First-principles data

- C₁₆H₂₄N₆O₈ [P1̄]: r2SCAN+rVV10 incompressibility 30 GPa
- TiFe₂Al₅ [I4/mmm]: r2SCAN incompressibility 124 GPa
- Ba₆Sr₅Ca [Immm]: r2SCAN incompressibility 10 GPa
- chalcopyrite-type zinc silicon phosphide: r2SCAN incompressibility 94 GPa; vs lab value: bulk modulus = 97.5 GPa (powder)
- Cs₃V₅O₁₄ [P31m]: r2SCAN incompressibility 42 GPa
- LaY₁₁ [P6/mmm]: r2SCAN incompressibility 37 GPa
- Mg₅AgAu₄ [P4/mmm]: r2SCAN incompressibility 87 GPa
- LaGa₄ [I4/mmm]: r2SCAN incompressibility 73 GPa